{"compound": "Hg1 P4 Sc4 Te1", "space_group": "R3m", "method": "MACE-MPA-0 (machine-learned potential)", "cell volume per atom [Å3/atom]": 20.6}
{"compound": "Tl2TeCl4I2", "space_group": "I4/m", "method": "vdW-DF3-opt1", "ΔEf [eV per atom]": -0.88}
{"compound": "C18H10S4", "space_group": "P-1", "system": "at 2 GPa", "method": "SCC-DFTB+LJ (tight binding)", "remark": "doubtful", "hole effective mass mh* harmonically averaged over directions [mₑ]": 2.733}
{"compound": "Ni1 Si4 Ti1 W2", "space_group": "Pm", "method": "hybrid DFT (HSE06)", "ΔEf [eV per atom]": -0.20}
{"compound": "NiPd2In3", "space_group": "P3m1", "method": "SevenNet-l3i5 (machine-learned potential)", "ΔEf [eV per atom]": -0.10}
{"compound": "Hg3 Se2 Sn1 Te2", "space_group": "P4/mmm", "method": "DFT (PBEsol)", "cell volume per atom [Å3/atom]": 25.9}
{"compound": "ZrTiO4", "space_group": "P-421m", "system": "+2% uniaxial strain along [001]", "method": "DFT (PBEsol)", "remark": "without LO-TO splitting", "highest-frequency Γ mode without LO–TO splitting [cm^-1]": 781, "lab value": "unstrained ZrTiO4 (zirconium titanate, Zr/Ti disordered, Pbcn): highest zone-centre phonon = 790 cm⁻¹ (powder, Raman spectroscopy)"}
{"compound": "Al1 Ge1 Mg2 Sr1", "space_group": "I4mm", "system": "on the lattice of SrMg2SnGe", "method": "DFT (PBEsol)", "remark": "doubtful: the average over energy may be far from the value at the Fermi level itself, and can even change the other way", "DOS near EF (about ±0.4 eV) [states/eV per atom]": 0.357}
{"compound": "Al4 As5 Ga1", "space_group": "I-4m2", "system": "-1% uniaxial strain along [110]", "method": "hybrid DFT (HSE06)", "average electron effective mass [mₑ]": 0.32}
{"compound": "Al1 Au1 Mn2", "space_group": "P4/mmm", "method": "PET-OMat-S (machine-learned potential)", "bulk modulus K [GPa]": 130}
{"compound": "Bi1 Mg1 Pb2 Sb1", "space_group": "Cmc21", "method": "DFT (PBEsol)", "mass per unit volume [g/cm^3]": 8.399, "average distance from each atom to its closest neighbor [Å]": 3.040, "lattice parameter a [Å]": 4.791, "b [Å]": 17.64, "unit-cell edge length c [Å]": 7.198, "average distance from the Pb site to the atoms in its nearest-neighbour shell [Å]": 3.571}
{"compound": "Ba1 Ca2 Hg4", "space_group": "Immm", "method": "DFT (PBEsol)", "cell volume per atom [Å3/atom]": 28.4}
{"compound": "Hf1 Ru1 Sc1", "space_group": "Pmmm", "system": "+0.75% uniaxial strain along [010]", "method": "DFT (PBEsol)", "DOS near EF (about ±0.4 eV) [states/eV per atom]": 0.801, "strain energy Es [meV/atom]": 0.453, "uniaxial stress (tension positive) [GPa]": 1.119}
{"compound": "In3AlAs2Sb2", "space_group": "P3m1", "method": "MACE-MPA-0 (machine-learned potential)", "bulk modulus K [GPa]": 45}
{"compound": "CS2", "space_group": "P42/mnm", "system": "at 0.5 GPa", "method": "rVV10", "remark": "without LO-TO splitting", "highest-frequency Γ mode without LO–TO splitting [cm^-1]": 1477, "lab value": "CS2 (Cmce) at ambient pressure: highest zone-centre phonon = 1530 cm⁻¹ (ATR infrared)"}
{"compound": "H1 In1 O3 Te1", "space_group": "P-1", "method": "DFT (r2SCAN)", "cell volume per atom [Å3/atom]": 14.6}